Computed values

PBE predicts that alpha-germanium nitride (-1.6% biaxial strain in the (0001) plane) has a lattice constant a of 8.164 Å, a lattice constant c of 6.062 Å, a density of 5.200 g/cm³, a mean distance to the nearest neighbour of 1.839 Å, a shortest distance from N to its first shell of neighbours of 1.831 Å and a longest distance from N to its first shell of neighbours of 1.860 Å. Experiment gives unstrained Ge3N4 (α, P31c) a = 8.202, c = 5.941 Å and a density of 5.25 g/cm³. SevenNet-l3i5 (machine-learned potential) gives K3CrF7 (P4/mbm) (+3% uniaxial strain along [100]) an energy relative to the unstrained cell of -1.329 meV/atom and a uniaxial stress, positive in tension of 0.296 GPa. LDA gives CdSc₂SnO₆ (P6̄m2) an elastic constant C44 of 48.25 GPa, a Poisson's ratio (Hill average) of 0.402, a longitudinal speed of sound in a polycrystal of 5.928 km/s, a transverse speed of sound in a polycrystal of 2.405 km/s and an elastic Debye temperature of 348.0 K. AM05 predicts that Bi₂FeAlO₆ (C2/m) (at 8 GPa) (remark: doubtful) has a largest spin moment on one atom of 2.159 μB. PBEsol predicts that B-Nb2O5 (C2/c) (+1.6% uniaxial strain along [010]) has a hole mass (harmonic mean over directions) of 2.719 m_e, an energy relative to the unstrained cell of 1.406 meV/atom and a uniaxial stress, positive in tension of 2.343 GPa. PET-MAD-S 1.6 (machine-learned potential) gives B2 AuZn (Pm-3m) (remark: without LO-TO splitting) a top optical phonon of 132 cm-1. EAM (force field) predicts that W₄Mo₃ (Fmmm) (+1% biaxial strain in the (001) plane) has an energy relative to the unstrained cell of 4.922 meV/atom and a mean in-plane stress, positive in tension of 4.881 GPa. PBE gives A-type yttrium oxide (P3̄m1) (-2% biaxial strain in the (10-10) plane) a calculated band gap of 4.23 eV. Measurements on unstrained Y2O3 (Ia-3) find a band gap of 5.5 eV. vdW-DF-cx predicts that Sr2HfTiO6 (Amm2) (-0.75% biaxial strain in the (001) plane) (remark: doubtful) has a hole mass (harmonic mean over directions) of 1.285 m_e. HSE06 gives 2H-Si₀.₅Ge₀.₅ a calculated band gap of 1.01 eV. In the lab, Si0.5Ge0.5 (alloy, amorphous) shows an optical gap of 1.43 eV (film, hydrogenated a-Si,Ge:H, about 50 at.% Ge, magnetron sputtered, Tauc plot). PBEsol gives CsCl-type potassium bromide (at 2 GPa) a mean electronic relative permittivity of 3.109, a long-wavelength refractive index (mean over directions) of 1.763 and a birefringence (extraordinary less ordinary index) of 0.000. In the lab, KBr (Fm-3m) at ambient pressure shows a refractive index of 1.53. In the lab, KBr (NaCl structure, Fm-3m) at ambient pressure shows an electronic permittivity of 2.36 (290 K). r2SCAN predicts that sodium lanthanum titanate (NaLaTi₂O₆) (Fm3̄m) has a mean electron mass of 0.60 m_e. r2SCAN gives YGaN2 (P3m1) (remark: without LO-TO splitting) a top optical phonon of 645 cm-1. rSCAN predicts that ScGaSb₂ (P3m1) (remark: doubtful: it includes the strain energy of another functional's geometry) has an energy of formation of -0.41 eV/atom. optB88-vdW gives Sr₂TiRuO₆ (I4/m) (-3.6% biaxial strain in the (100) plane) a net moment of 0.15 μB/atom. PBE predicts that MgCd₄ZnTe₆ (Cm) (+1% biaxial strain in the (001) plane, other dimensions held) has a hole mass (harmonic mean over directions) of 0.188 m_e, an energy relative to the unstrained cell of 1.713 meV/atom and a mean in-plane stress, positive in tension of 0.774 GPa. MACE-MPA-0 (machine-learned potential) gives Nb₂IrCo₅ (Amm2) a bulk modulus of 255 GPa. PET-OMat-S (machine-learned potential) gives NbWTaSi6 (I4mm) a bulk modulus of 183 GPa. AM05 gives YIn₂AlO₆ (R3) (+0.8% uniaxial strain along [0001]) a volume of 12.1 Å³/atom. PET-OMat-S (machine-learned potential) gives Pb₃Si (P6₃mc) a lowest optical phonon at the zone centre (negative if imaginary) of 11.35 cm⁻¹. PBEsol predicts that Si₂CGe (Pmm2) has a lattice constant a of 3.411 Å, a lattice constant b of 3.553 Å, a lattice constant c of 5.083 Å, a density of 3.795 g/cm³ and a mean distance to the nearest neighbour of 2.077 Å. PBEsol gives ordered Mg₀.₂₅Zn₀.₇₅O (P3m1) (+1% biaxial strain in the (11-20) plane) a calculated smallest direct gap of 1.048 eV. When Mg0.25Zn0.75O (alloy, P63mc) is measured, the band gap is 3.83 eV (film, optical absorption). PBEsol predicts that monoclinic silver carbonate (+3% biaxial strain in the (100) plane) has a lattice constant a of 3.079 Å, a lattice constant b of 9.872 Å, a lattice constant c of 5.098 Å, a density of 5.994 g/cm³, a mean distance to the nearest neighbour of 1.593 Å and a shortest distance from Ag to its first shell of neighbours of 2.192 Å. As measured, Ag2CO3 (P21/m) has a = 4.852, b = 9.553, c = 3.255 Å (diffraction structure refinement, on the paper's own axes). As measured, unstrained Ag2CO3 (P21/m) has a density of 6077 kg/m³ (298 K). PW91 gives TaTiC₂ (R3̄m) (+2.4% uniaxial strain along [1-100]) a density of states within about 0.2 eV of the Fermi level of 0.304 states/eV per atom and a mean Fermi velocity of 6.455 10⁵ m/s. PBE+D3(BJ) gives WSTe (P6̄m2) (+3% uniaxial strain along [1-100]) a lattice constant a of 3.376 Å, a lattice constant c of 12.89 Å, a density of 9.138 g/cm³, a mean distance to the nearest neighbour of 2.568 Å, a shortest distance from Te to its first shell of neighbours of 2.697 Å and a longest distance from Te to its first shell of neighbours of 2.714 Å. AM05 predicts that ordered Ta₀.₅Nb₀.₅N (Imm2) (+1% uniaxial strain along [001]) has an energy relative to the unstrained cell of 1.710 meV/atom and a uniaxial stress, positive in tension of 5.350 GPa. PBE+U predicts that Na₂SnMn₃O₈ (Cmc2₁) has a volume of 12.0 Å³/atom. PBEsol gives PbY₂ZrO₆ (I4̄2m) an energy of formation of -2.80 eV/atom. SCAN predicts that MgCd₂GeO₄ (Amm2) (on the lattice of MgCd2SnO4) has a calculated band gap of 0.80 eV. LDA gives zinc-blende gallium arsenide a volume of 22.3 Å³/atom. In the lab, it shows a volume of 22.59 Å³/atom (diffraction). PBE predicts that a nanosheet of HfSSe (+1.6% biaxial strain in its plane) has an ionization energy of 6.01 eV. PBEsol gives TaNbO5 (Cmmm) a volume of 18.8 Å³/atom.